DFT results

According to PET-OMat-S (machine-learned potential), Ti3Ta5C4 in P3m1, no. 156 (-3% (0001) biaxial strain) has a total energy per atom referenced to zero strain of 34.98 meV per atom and an average in-plane normal stress (+ tensile, − compressive) of -14.50 GPa.
According to PET-OMAD-S (machine-learned potential), PdSe in Fm-3m, no. 225 has an E_form of -0.3 eV atom⁻¹.
At the PBEsol level, PbFCl-type ZrOS (-1.2% (110) biaxial strain) shows a cell volume per atom of 13 Å³/atom. Experimentally, unstrained ZrOS (P213) has a volume of 15.40 Å³/atom (diffraction).
At the r2SCAN level, ZrRu3C in Pm-3m, no. 221 shows an electronic density of states near the Fermi level (within about 0.2 eV) of 0.293 states/eV per atom.
According to SCAN, a sheet of ZnAl2Se4 (on the lattice of ZnAl2S4) has an ionization energy of 4.4 eV.
According to SevenNet-l3i5 (machine-learned potential), MgLaScO4 in I4mm, no. 107 has a cell volume per atom of 13 Å³/atom.
According to PBEsol, CsNbWO6 in Imma (+1.5% biaxial strain in the (100) plane) (remark: doubtful) has a hole effective mass (harmonic mean over directions) of 1.618 m0.
At the PET-OMat-S+D3(BJ) (machine-learned potential) level, In5BN6 in P31m, no. 157 shows a K_0 of 146 GPa.
At the LAK level, Sb4AlGaN6 in Cm, no. 8 shows a theoretical lowest direct bandgap of 1.566 eV.
According to SevenNet-0+D3(BJ) (machine-learned potential), KScSn2O6 in Amm2, no. 38 has a G_H of 56.37 GPa, a Young's modulus E in the Hill approximation of 146.2 GPa, a Poisson's ratio (Hill) of 0.297, a v_L (polycrystal) of 6.160 km s⁻¹, a v_t (polycrystal) of 3.311 km s⁻¹ and a Debye temperature derived from elastic moduli of 462.4 K.
At the LDA level, RbNaPb2Cl6 in P4/mmm, no. 123 shows a theoretical density of 3.684 g cm⁻³, an average nearest-neighbour interatomic distance of 2.970 Å, a unit-cell parameter a of 5.488 Å, a unit cell dimension c of 11.01 Å and a mean distance d_avg of the 12 nearest atoms from the Na site of 3.865 Å.
According to PET-OMat-S (machine-learned potential), MnS2 in Pnma, no. 62 (-0.8% (001) biaxial strain) (remark: doubtful: it relaxed to a cell whose proportions differ from the given one's by over 8%) has a total energy per atom referenced to zero strain of 0.909 meV per atom and an average in-plane normal stress (+ tensile, − compressive) of -1.008 GPa.
At the SevenNet-l3i5 (machine-learned potential) level, SrCaZr2O6 in Imm2, no. 44 shows an E_form of -3.2 eV atom⁻¹.
According to rigid-ion Morse (force field), BaSrTi2O6 in Cm (+4.5% biaxial strain in the (001) plane) (remark: doubtful) has a total energy per atom referenced to zero strain of 32.16 meV per atom and an average in-plane normal stress (+ tensile, − compressive) of 8.571 GPa.
According to rigid-ion Morse (force field), Ba3Ti2SnO9 in Cmmm, no. 65 (+2% (001) biaxial strain) has a total energy per atom referenced to zero strain of 7.631 meV per atom and an average in-plane normal stress (+ tensile, − compressive) of 4.471 GPa.
According to PET-OMat-S (machine-learned potential), L12 Cu3Ag in Pm-3m, no. 221 (+2% (001) biaxial strain) (remark: without LO-TO splitting) has a highest-frequency Γ mode without LO–TO splitting of 216 cm^-1.
At the PBE level, Bi2ScAlO6 in P4/mmm, no. 123 (remark: doubtful: it includes the strain energy of another functional's geometry) shows an E_form of -2.0 eV atom⁻¹.
According to r2SCAN, BaCr2Ga2O7 in C2/c, no. 15 has a highest spin moment of any atom of 2.870 μ_B.
At the PBEsol level, ScAlNb2O8 in C222, no. 21 (+2.4% (010) biaxial strain) shows a cell volume per atom of 12 Å³/atom.
At the PBEsol level, Cu6GaPb in Pmm2, no. 25 (uniaxially strained by -1% along [100]) shows a maximum first-shell bond length around gallium of 2.837 Å and an average lateral strain of 0.472 %.
According to LDA, Ag in C2/m, no. 12 (+2.4% (001) biaxial strain) has a cell volume per atom of 16 Å³/atom. As measured, unstrained Ag (Fm-3m) has a volume of 17.06 Å³/atom (diffraction).
According to PET-MAD-S 1.6 (machine-learned potential), ordered Si0.5Ge0.5 in P-3m1, no. 164 has a G_H of 49.30 GPa, a Young's modulus E in the Hill approximation of 121.8 GPa, a stiffness matrix element C11 of 148.1 GPa, a stiffness matrix element C12 of 50.13 GPa, a stiffness matrix element C13 of 29.79 GPa and a stiffness matrix element C33 of 175.2 GPa.
According to LDA, As2FeAlO6 in R3m, no. 160 has a magnetic moment of 0.5 μ_B/atom.
At the MACE-MPA-0 (machine-learned potential) level, Cr3Fe3Bi2 in P-6m2 shows a lowest zone-center optical phonon frequency (negative if imaginary) of 53.18 cm^-1.